Calculated properties

C5H9ON (space group P21/c)
functional: r²SCAN+rVV10
cell volume per atom: 7.9 Å3/atom

wurtzite MgSe
functional: r²SCAN+rVV10
cell volume per atom: 26.1 Å3/atom

VAl$_8$ (space group I4/mmm)
functional: DFT (r2SCAN)
cell volume per atom: 15.7 Å3/atom

YSbSe3 (space group P21/m)
functional: r²SCAN+rVV10
cell volume per atom: 28.4 Å3/atom

InTa$_2$Se$_4$ (space group P6$_3$/mmc)
functional: r²SCAN+rVV10
cell volume per atom: 22.0 Å3/atom

Cs$_{12}$SrHg$_{11}$Sb$_{12}$Se$_{36}$ (space group Cm)
functional: hybrid DFT (HSE06)
cell volume per atom: 35.2 Å3/atom

GdVO3 (space group Pnma)
functional: DFT (r2SCAN)
cell volume per atom: 11.5 Å3/atom

Mg$_6$Ir (space group Cmcm)
functional: DFT (r2SCAN)
cell volume per atom: 20.2 Å3/atom

Zr5SiSb3 (space group P63/mcm)
functional: r²SCAN+rVV10
cell volume per atom: 20.8 Å3/atom

MAX-phase Zr$_2$InN
functional: DFT (r2SCAN)
cell volume per atom: 17.5 Å3/atom

Cu$_{24}$MnSn$_3$W$_4$S$_{32}$ (space group I$\bar{4}$2m)
functional: DFT (r2SCAN)
cell volume per atom: 18.6 Å3/atom

Ag$_8$Al$_7$O$_{12}$(AsO$_4$) (space group P1)
functional: r²SCANh
cell volume per atom: 12.7 Å3/atom

Ac$_2$TlGe$_2$ (space group P4/mbm)
functional: DFT (r2SCAN)
cell volume per atom: 30.0 Å3/atom

Ni$_3$Se$_8$ (space group R$\bar{3}$)
functional: DFT (PBEsol)
cell volume per atom: 17.7 Å3/atom

Sc$_2$Hf$_3$N$_5$ (space group C2/m)
functional: DFT (r2SCAN)
cell volume per atom: 11.5 Å3/atom

LaAg(CO3)2 (space group Pmc21)
functional: hybrid DFT (HSE06)
cell volume per atom: 13.6 Å3/atom

ZrTiPd (space group P4/nmm)
functional: DFT (r2SCAN)
cell volume per atom: 18.0 Å3/atom

Sb$_2$AsSe$_2$ (space group C2/m)
functional: DFT (r2SCAN)
cell volume per atom: 27.7 Å3/atom

Sc5Co (space group C2/m)
functional: DFT (r2SCAN)
cell volume per atom: 21.9 Å3/atom

PuPt (space group Cmcm)
functional: DFT (r2SCAN)
cell volume per atom: 23.2 Å3/atom

Sc$_4$C$_2$I$_5$ (space group C2/m)
functional: r²SCAN+rVV10
cell volume per atom: 25.5 Å3/atom

AgAsTeO6 (space group P-31c)
functional: DFT (r2SCAN)
cell volume per atom: 12.9 Å3/atom

MgNb$_2$O$_6$ (space group P2$_1$/c)
functional: hybrid DFT (HSE06)
cell volume per atom: 11.4 Å3/atom
expt.: MgNb2O6 (Pbcn): volume = 11.31 Å³/atom (diffraction)

CdSiN2 (space group I-42d)
functional: r²SCAN+rVV10
cell volume per atom: 11.7 Å3/atom

Nd$_{63}$Sc (space group Fm$\bar{3}$m)
functional: DFT (r2SCAN)
cell volume per atom: 35.3 Å3/atom

γ-Fe$_2$SiO$_4$
functional: r²SCAN+U
cell volume per atom: 10.0 Å3/atom
expt.: volume = 9.98 Å³/atom (293 K, diffraction)

Ti$_3$GaC (space group Cmcm)
functional: DFT (PBEsol)
cell volume per atom: 13.8 Å3/atom

Ta$_{11}$WSi$_{24}$ (space group C2)
functional: DFT (PBEsol)
cell volume per atom: 14.2 Å3/atom

FeCo$_4$Ga$_5$ (space group R$\bar{3}$m)
functional: DFT (r2SCAN)
cell volume per atom: 11.8 Å3/atom

LaCuOSe (space group P4/nmm)
functional: DFT (r2SCAN)
cell volume per atom: 18.1 Å3/atom
expt.: volume = 18.19 Å³/atom (diffraction)

Mg3MoO6 (space group R3)
functional: DFT (r2SCAN)
cell volume per atom: 10.4 Å3/atom

AgCuCdSiTe$_4$ (space group I$\bar{4}$)
functional: hybrid DFT (HSE06)
cell volume per atom: 29.9 Å3/atom